Formula & Space group & System & Method & Volume per atom [Å3/atom] & experiment \\
\hline
CdZn$_{2}$S$_{3}$ (cadmium zinc sulfide) & #119 & - & Stillinger-Weber (force field) & 21 & - \\
ordered Ta$_{0.5}$Nb$_{0.5}$P & #7 & - & DFT (PBEsol) & 16 & - \\
K2PtBr4 & P4/mmm & +2% biaxial strain in the (001) plane & DFT (PBEsol) & 34 & - \\
B2 RuAl & Pm-3m & - & r2SCAN meta-GGA & 13 & volume 13.39 Å³/atom (diffraction) \\
Hf2Si & I4/mcm & - & SevenNet-l3i5 (machine-learned potential) & 19 & - \\
A15 trivanadium silicide & - & at 6 GPa & r2SCAN meta-GGA & 12 & V3Si (Pm-3n) at ambient pressure: volume 13.15 Å³/atom (diffraction) \\
ordered Ga$_{0.5}$Al$_{0.5}$P & #115 & - & DFT (PBEsol) & 20 & - \\
rock-salt zirconium(IV) carbide & - & - & DFT-LDA & 13 & volume 12.98 Å³/atom (298 K, diffraction) \\